AlB2-type TiB2 (P6/mmm); LAK; volume: 9 Å³ per atom; vs measured: volume = 8.55 Å³/atom (diffraction)
InGa3As2P2 (Pm); DFT (PBEsol); formation energy: -0.3 eV per atom
CuAu-ordered GaP0.5As0.5 (P-4m2); DFT (PBEsol); electron effective mass: 0.07 electron masses
PbTiO3 (Amm2); PET-OMat-S (machine-learned potential); volume: 13 Å³ per atom; vs measured: PbTiO3 (P4mm): volume = 12.62 Å³/atom (298 K, diffraction)
Hf2S2TeSe (P3m1); PBE+D3(BJ); volume: 24 Å³ per atom
NbNBr, isolated sheet, bilayer, 180° twist, Br on top of N; MS2 (remark: doubtful); work function: 4.7 eV
Tl2O, sheet; DFT (PBEsol); ionization energy: 4.9 eV
WSSe, isolated sheet, bilayer, 180° twist, S above a hollow site; PBE+D3(BJ) (remark: doubtful); ionization energy: 4.3 eV
Li2SeO3 (Cc); DFT-LDA; volume: 11 Å³ per atom
HfSnO4 (P21/c); DFT (PBE); mean distance from Sn to its 6 nearest neighbours: 2.092 Å
CoPt2Cu3 (P3m1); DFT (PBEsol); density: 13.91 g/cm³; mean distance to the nearest neighbour: 2.534 Å; lattice constant a: 2.651 Å; lattice constant c: 12.55 Å; mean distance from Pt to its 12 nearest neighbours: 2.647 Å
WCo2Al (P4/mmm); rSCAN (remark: doubtful: it includes the strain energy of another functional's geometry); formation energy: 0.0 eV per atom
WSeTe, isolated sheet, two monolayers in the same orientation, tellurium above selenium; HSE06@PBE (remark: doubtful); ionization energy: 5.4 eV
AlVSe2S2 (Pm), 1 + 1 superlattice; DFT (r2SCAN); magnetic moment: 0.1 μB per atom
NiAs-type CrTe (P63/mmc); DFT (PBE) (remark: doubtful: it includes the strain energy of another functional's geometry); formation energy: 0.0 eV per atom
Al6SnAu (P4/nmm), SL with (m, n) = (2, 2); DFT (r2SCAN); density: 5.697 g/cm³; mean distance to the nearest neighbour: 2.844 Å; lattice constant a: 4.110 Å; lattice constant c: 16.49 Å; mean distance from Sn to its 12 nearest neighbours: 2.968 Å; mean distance from Au to its 12 nearest neighbours: 2.852 Å
KTlPb2I6 (Amm2), 1 + 1 superlattice; MS2 (remark: doubtful: it includes the strain energy of another functional's geometry); formation energy: -0.9 eV per atom
GeSb2Se4, isolated sheet, two monolayers in the same orientation, selenium above selenium; DFT-LDA (remark: doubtful); work function: 4.8 eV
BiAsSe2Te, isolated sheet, bilayer, 180° twist, Te on top of Bi; PBE+D3(BJ) (remark: doubtful); electron affinity: 5.2 eV
GdScO3 (P3m1), SL with (m, n) = (1, 1); DFT (PBE); magnetic moment: 1.4 μB per atom
L10 AgPd, SL with (m, n) = (1, 1); DFT (r2SCAN); resistivity times mean free path, ρλ (along c): 12.96 10⁻¹⁶ Ω m²
WSiC2 (P63mc); PET-MAD-S 1.6 (machine-learned potential); volume: 11 Å³ per atom
Zr3O (P6322); RPBE; density of states within about 0.4 eV of the Fermi level: 0.680 states/eV per atom
K4Cl2IBr (P2/m), SL with (m, n) = (3, 3); DFT-LDA; density: 2.821 g/cm³; mean distance to the nearest neighbour: 3.092 Å; lattice constant a: 7.757 Å; lattice constant b: 13.44 Å; lattice constant c: 7.794 Å; β of the conventional cell: 109.4 °